InGa2TeSSe (Cm) by rVV10 → V/N 28 Å^3/atom
LiNbO2 (P63/mmc), biaxially strained by -1% in the (10-10) plane by PBEsol → strain energy 2.188 meV per atom, average in-plane normal stress (+ tensile, − compressive) -3.801 GPa
BaS (R3m) by PET-OMat-S (machine-learned potential) → V/N 34 Å^3/atom [experiment: BaS (Fm-3m): volume = 32.58 Å³/atom (diffraction)]
YNi2Ga4 (I4/mmm) by PBEsol → minimum optical phonon frequency ω_min at the Γ point (imaginary modes negative) 36.20 cm⁻¹, c-axis electron-phonon resistivity at 300 K 74.03 micro-ohm cm, electron-phonon coupling constant λ 0.559, electron mean free path λ (300 K) 3.360 nm
BiPO4 (Cmcm), at 6 GPa by PBEsol → calculated lowest direct bandgap 4.198 eV
CrNiP (P-62m) by SCAN+rVV10 → V/N 12 Å^3/atom
Ti3GeO8 (P-4m2) by r2SCAN → calculated electronic band gap 4.0 eV
SnSi7 (P-4m2), biaxially strained by +0.5% in the (001) plane by r2SCAN → strain energy 0.549 meV per atom, average in-plane normal stress (+ tensile, − compressive) 0.806 GPa